Calculated properties

Q: What does PET-OMat-S (machine-learned potential) give for trigonal Ga₃PAsSb (space group P3m1, #156) (at the lattice parameters of In₃PAsSb)?
A: The single-crystal elastic constant C44 is 23.22 GPa, the Hill-averaged Poisson ratio is -0.008, the polycrystalline longitudinal elastic wave velocity v_l is 3.463 km s⁻¹, the isotropic aggregate V_S is 2.458 km s⁻¹ and the Debye temperature (elastic) is 253.1 K.

Q: What does PET-OMat-S (machine-learned potential) give for monoclinic YIn₅N₆ (space group C2/m, #12)?
A: The minimum optical phonon frequency ω_min at the Γ point (imaginary modes negative) is 104.4 cm⁻¹.

Task: estimate the PBEsol+U result for lanarkite-type Pb₂MoO₅ ([100] axis strained uniaxially by +1%).
Answer: calculated direct band gap 3.005 eV

Q: What does GGA-PBE give for orthorhombic Li₂BiNbO₆ (space group Amm2, #38) ([010] axis strained uniaxially by +3%) (remark: doubtful)?
A: The m_e* is 0.65 m_e.

Q: What does GGA-PBE give for ScTaInC (space group P3m1) (P3m1 order with 17% unlike pairs)?
A: The V/N is 17.0 Å3/atom.

Task: estimate the optB88-vdW result for hexagonal InNbS₄ (space group P6̄m2, #187) (ε = +3% along [112̄0], all other strain components zero).
Answer: average DOS within approximately ±0.2 eV of the Fermi level 1.136 states/eV per atom, E(ε) − E(0) 5.886 meV/atom and σ_uniaxial (tensile > 0) 2.745 GPa

Q: What does GGA-PBE give for orthorhombic ScFe₂Co₂Ge₂ (space group Pnnm, #58)?
A: The a is 6.594 angstrom, the lattice constant b is 7.320 angstrom and the lattice constant c is 3.978 angstrom.

Q: What does r²SCAN give for tetragonal Sr₂TiVO₆ (space group P4/mmm, #123) (shear strain of +1.5% between the [100] and [001] directions)?
A: The net magnetization is 0.10 μB per atom.

Q: What does PET-OMat-S (machine-learned potential) give for cubic W₃Al (space group Pm3̄n, #223) (remark: without LO-TO splitting)?
A: The maximum zone-center phonon frequency (no LO-TO splitting) is 342 cm⁻¹.

Q: What does rSCAN give for TaNbTiN3 (space group P-62c)?
A: The average DOS within approximately ±0.4 eV of the Fermi level is 0.245 states/eV per atom.

Q: What does SevenNet-l3i5 (machine-learned potential) give for rhombohedral In₂GaAlO₆ (space group R3, #146)?
A: The G_VRH is 76.97 GPa, the E_VRH is 202.3 GPa, the single-crystal elastic constant C11 is 317.0 GPa, the single-crystal elastic constant C12 is 159.2 GPa, the single-crystal elastic constant C13 is 110.8 GPa and the single-crystal elastic constant C33 is 260.5 GPa.

Experiment gives ZrH (P42/mmc) a volume of 13.01 Å³/atom (diffraction).
Task: estimate the GGA-PBEsol result for γ-ZrH.
Answer: V/N 12.7 Å3/atom

Measurements on unstrained ZnSe (P63mc) find a volume of 22.39 Å³/atom (diffraction).
Q: What does GGA-PBE give for wurtzite ZnSe (space group P63mc) (+1% biaxial strain in the (0001) plane)?
A: The V/N is 23.8 Å3/atom.

Q: What does optB88-vdW give for Pb2ZnF6 (space group I4/mmm)?
A: The m_e* is 0.92 m_e.

Q: What does GLLB-SC give for hexagonal In₂GaAlS₆ (space group P6̄m2, #187) (at 3 GPa)?
A: The hole conductivity effective mass (directional harmonic mean) is 0.958 m_e.

Task: estimate the GW (G0W0@PBE) result for trigonal GaAl₂Sb₃ (space group P3m1, #156) (at 3 GPa).
Answer: calculated direct band gap 1.265 eV

Q: What does PBE+U give for trigonal AgZnCoF₆ (space group P3̄1c, #163)?
A: The a is 5.426 angstrom and the lattice constant c is 9.022 angstrom.

Task: estimate the GGA-PBE result for rhombohedral GaScO₃ (space group R3c, #161) (at the lattice parameters of GaAlO₃).
Answer: mean nearest-neighbor separation 1.883 angstrom and mean distance d_avg of the 6 nearest atoms from the Sc site 2.045 angstrom

Experimentally, InSb (F-43m) has a volume of 34.12 Å³/atom (diffraction).
Task: estimate the r²SCAN result for B1 InSb.
Answer: V/N 28.2 Å3/atom

Task: estimate the LDA result for tetragonal KLaTi₂O₆ (space group P4/mmm, #123).
Answer: V/N 11.5 Å3/atom

Q: What does PBE0 give for hexagonal LaI₃ (space group P6₃/m, #176)?
A: The calculated direct band gap is 3.831 eV.

Q: What does GGA-PBEsol give for Hg2BrI (space group I4mm) (+3% biaxial strain in the (110) plane, other dimensions held)?
A: The mean nearest-neighbor separation is 2.656 angstrom, the d_min(Br–first shell) is 2.617 angstrom and the maximum distance from Br to its first-shell neighbors is 2.617 angstrom.

When TaFe2 (P63/mmc) is measured, the formation enthalpy is -13.8 kcal/mol (298 K).
Q: What does r²SCAN give for cubic TaFe₂ (space group Fd3̄m, #227) (remark: doubtful)?
A: The heat of formation is -0.07 eV atom⁻¹.

Experiment gives ZnTe (F-43m) a band gap of 2.26 eV.
Q: What does HSE06@PBE give for hexagonal ZnTe (space group P6₃mc, #186)?
A: The calculated E_gap is 2.22 eV.

In experiments on InS (Pnnm), a = 4.451, b = 10.65, c = 3.946 Å (orthorhombic, single crystal, 275 K, single-crystal X-ray diffraction, on the paper's own axes) and the density is 5.18 g/cm³.
Task: estimate the GGA-PBEsol result for orthorhombic InS (space group Pnnm, #58).
Answer: a 4.387 angstrom, lattice constant b 10.67 angstrom, lattice constant c 3.949 angstrom, crystallographic density D_x 5.276 g/cm^3, mean nearest-neighbor separation 2.516 angstrom and d_min(In–first shell) 2.516 angstrom

Q: What does GGA-PBEsol give for Hf2Si3C5 (space group P3m1) (remark: doubtful)?
A: The hole conductivity effective mass (directional harmonic mean) is 1.502 m_e.

As measured, TiRh3 (Pm-3m) has a melting point of 1800 °C, or 2073 K (L1_2, congruent).
Task: estimate the GGA-PBEsol result for L12 TiRh₃.
Answer: average DOS within approximately ±0.2 eV of the Fermi level 0.870 states/eV per atom, mean carrier speed at the Fermi energy 4.204 10⁵ m/s and melting temperature T_m 2062 K

Task: estimate the GGA-PBE result for orthorhombic PtPdSi₂ (space group Pmc2₁, #26) (-2% (001) biaxial strain).
Answer: calculated E_gap 0.00 eV

Task: estimate the GGA-PBE result for NbMo7N8 (space group P3m1) (-2% uniaxial strain along [0001]).
Answer: mean ε_trans 0.677 %

Experimentally, AlN (P63mc) has a volume of 10.43 Å³/atom (diffraction).
Task: estimate the PET-OMAD-S (machine-learned potential) result for wurtzite AlN.
Answer: V/N 10.5 Å3/atom

Q: What does HSE06 give for trigonal Al₅GaP₆ (space group P31m, #157) (-1.6% (0001) biaxial strain)?
A: The calculated E_gap is 2.41 eV.

Q: What does r²SCAN give for trigonal Ti₃Mo₂Cu₅ (space group P3m1, #156) (at 5 GPa)?
A: The average DOS within approximately ±0.2 eV of the Fermi level is 0.894 states/eV per atom.